We ran PBE on Nb6CoRh in Pm-3 and found that its cell volume per atom is 16.8 A^3/atom.

We ran r2SCAN+U on Na3Mn2SbO6 in C2/m, monoclinic and found that its cell volume per atom is 11.7 A^3/atom. When Na3Mn2SbO6 (C2/m) is measured, the volume is 11.72 Å³/atom (298 K, diffraction).

When C2N2S2 (thiocyanogen) in C2/c, monoclinic is calculated with r2SCAN+D4, the cell volume per atom is 18.4 A^3/atom.

We ran r2SCAN+rVV10 on Na2BiSb in P4/mmm, tetragonal and found that its cell volume per atom is 26.5 A^3/atom.

When NiO(OH) in Pmn21 is calculated with r2SCAN+U+rVV10, the cell volume per atom is 7.3 A^3/atom.

When SrMgTiO4 in P4/nbm, tetragonal is calculated with r2SCAN, the cell volume per atom is 15.7 A^3/atom.

When B1 silicon carbide is calculated with r2SCAN, the cell volume per atom is 8.2 A^3/atom. When SiC (R3m) is measured, the volume is 10.36 Å³/atom (diffraction).

We ran r2SCAN on TiMnH4 in P4/mmm, tetragonal and found that its cell volume per atom is 6.9 A^3/atom.

When KScIr2O6 in C2/m is calculated with r2SCAN, the cell volume per atom is 15.2 A^3/atom.

When Ti2CoIr in Fm-3m, cubic (ISPIN = 1) is calculated with r2SCAN, the cell volume per atom is 14.0 A^3/atom.

When Hf5NiSb2 in I4/mcm, tetragonal is calculated with r2SCAN, the cell volume per atom is 20.3 A^3/atom.

When RhGa3 in Cmcm is calculated with PBE, the cell volume per atom is 16.1 A^3/atom. As measured, RhGa3 (Cmc21) has a volume of 15.56 Å³/atom (diffraction).

We ran r2SCAN on Ni2B (dinickel boride) in I4/mcm, tetragonal (ISPIN = 1) and found that its cell volume per atom is 8.5 A^3/atom. Measurements on Ni2B (I4/mcm) find a volume of 8.82 Å³/atom (diffraction).

We ran r2SCAN+U on Li3Fe5Mo2O10 in P-1, triclinic and found that its cell volume per atom is 10.0 A^3/atom.

When BaLaPS in Pnma, orthorhombic is calculated with r2SCAN+rVV10, the cell volume per atom is 30.8 A^3/atom.

When Cs2GeBr4 in I4/mmm, tetragonal is calculated with HSEsol, the cell volume per atom is 37.6 A^3/atom.

When Cs2NaGaI6 in Fm-3m, cubic is calculated with r2SCAN+rVV10, the cell volume per atom is 40.6 A^3/atom.

When Au2InBi in P-6m2, hexagonal is calculated with r2SCAN, the cell volume per atom is 24.1 A^3/atom.

We ran r2SCAN+rVV10 on Li3AgGe in P63/mmc and found that its cell volume per atom is 17.0 A^3/atom.

When Na3Ir4Ge4 in I-43m is calculated with r2SCAN, the cell volume per atom is 19.4 A^3/atom.

When Rh2MnSi in Pnma, orthorhombic is calculated with r2SCAN, the cell volume per atom is 13.9 A^3/atom.

When Mg2P2O7·2H2O in Imm2, orthorhombic is calculated with r2SCAN, the cell volume per atom is 10.0 A^3/atom.

We ran vdW-DF3-opt2 on Cs2NaAlP2 in Ibam, orthorhombic and found that its cell volume per atom is 28.2 A^3/atom.

When LaMnO3 (lanthanum manganite) in Fdd2, orthorhombic is calculated with PBE, the cell volume per atom is 14.3 A^3/atom. Experiment gives LaMnO3 (Pnma) a volume of 12.24 Å³/atom (diffraction).

When KAuSe2 in P2/m is calculated with r2SCAN, the cell volume per atom is 29.9 A^3/atom. In the lab, KAuSe2 (P4/mbm) shows a volume of 27.16 Å³/atom (diffraction).

When CsPdBr3 in Pm-3m, cubic is calculated with r2SCAN+rVV10, the cell volume per atom is 28.7 A^3/atom.

We ran r2SCAN on LuW in Pm-3m, cubic and found that its cell volume per atom is 21.1 A^3/atom.

When Na2Cr2TcO6 in Cm, monoclinic is calculated with r2SCAN+U, the cell volume per atom is 11.5 A^3/atom.

When BaTiS3 (barium titanium sulfide) in C222_1, orthorhombic is calculated with r2SCAN+rVV10, the cell volume per atom is 22.8 A^3/atom. When BaTiS3 (P63/mmc) is measured, the volume is 22.92 Å³/atom (diffraction).

When RbNi4O6 in R-3m is calculated with r2SCAN+rVV10, the cell volume per atom is 14.1 A^3/atom.

When UCoGa in P-62m, hexagonal is calculated with PBE, the cell volume per atom is 16.6 A^3/atom.

When Ba2AsI2 in C2/m, monoclinic is calculated with r2SCAN+rVV10, the cell volume per atom is 42.5 A^3/atom.